DFT results

[TPSS] AgAl (space group P4₂/mmc): DOS within ~0.2 eV of E_F = 0.310 states/eV per atom
[hybrid DFT (HSE06)] Ta₂W₄Ru (space group R-3m) (remark: doubtful: it includes the strain energy of another functional's geometry): ΔH_f = -0.15 eV per atom
[DFT (r2SCAN)] CsRbLiSb (space group P2₁/m): ⟨ε_∞⟩ = 5.552, directionally averaged long-wavelength refractive index = 2.356
[SevenNet-0 (machine-learned potential)] TaNbW2C2 (space group Pm): ΔH_f = -0.36 eV per atom
[rSCAN] NiAuAl2 (space group P3m1): mean atomic volume = 14.8 Å³/atom
[DFT (r2SCAN)] Heusler MnIr₂Ga: calculated band gap = 0.00 eV
[PET-OMat-S (machine-learned potential)] Sc₃CoIn₂ (space group P4/mmm): ΔH_f = -0.44 eV per atom
[DFT-LDA] GaAl₃N₃P (space group Amm2), P = 1.5 GPa: calculated band gap = 0.00 eV
[DFT-LDA] ScCu₃ (space group Fm-3m): mean atomic volume = 13.2 Å³/atom
[DFT (r2SCAN)] 3R-AgAlO₂: mean atomic volume = 11.0 Å³/atom; vs expt.: AgAlO2 (P63/mmc): volume = 11.09 Å³/atom (diffraction)
[r²SCAN+SOC] InAl₃N₂P₂ (space group Cm), with the lattice vectors of InAl₃N₂As₂: DOS within ~0.2 eV of E_F = 0.042 states/eV per atom
[WC] ordered Sn₀.₅Ge₀.₅ (space group Pmma): mean atomic volume = 29.3 Å³/atom
[r²SCAN+rVV10] BeCd₃S₂Se₂ (space group R3m): mean atomic volume = 19.4 Å³/atom
[DFT (r2SCAN)] Zr₂VB₄ (space group Immm), ε_biax = +1.2% in the (001) plane: mean atomic volume = 11.2 Å³/atom
[hybrid DFT (HSE06)] Ti3ZnC2 (space group P63/mmc): ΔH_f = -0.82 eV per atom
[r²SCAN-L] scheelite-type LuVO4 (space group I41/a): calculated band gap = 2.58 eV; vs expt.: LuVO4 (I41/amd): band gap = 3.76 eV (optical absorption)
[DFT (r2SCAN)] TiRuV₂N₄ (space group P3m1): calculated band gap = 0.00 eV
[PET-OMat-S (machine-learned potential)] GaAlNAs (space group R3m) (remark: without LO-TO splitting): highest Γ-point phonon frequency = 647 1/cm
[DFT (r2SCAN)] WZnAl₂ (space group I-4m2), ε_biax = -2% in the (001) plane: unit-cell edge length a = 3.629 Å, length of lattice vector c = 8.536 Å, calculated density = 8.958 g cm⁻³, average nearest-neighbor distance = 2.566 Å, shortest W–neighbor distance in the first coordination shell = 2.566 Å, longest W–neighbour distance in the first coordination sphere = 2.801 Å
[SevenNet-0 (machine-learned potential)] Rb₂Li₂PtO₄ (space group C2/m) (remark: without LO-TO splitting): highest Γ-point phonon frequency = 656 1/cm
[DFT (r2SCAN)] TiAl3-type Pd₃In (space group I4/mmm): lowest zone-centre optic mode frequency (negative when imaginary) = 131.5 1/cm
[DFT (PBEsol)] Al3PAsSb (space group Cm) (remark: doubtful): static dielectric constant = 12.1
[SCAN] RbPN2 (space group Fd-3m): calculated band gap = 3.52 eV
[DFT (r2SCAN)] SrCaAl4O8 (space group F-43m): harmonic mean of the directional hole effective masses = 2.455 m₀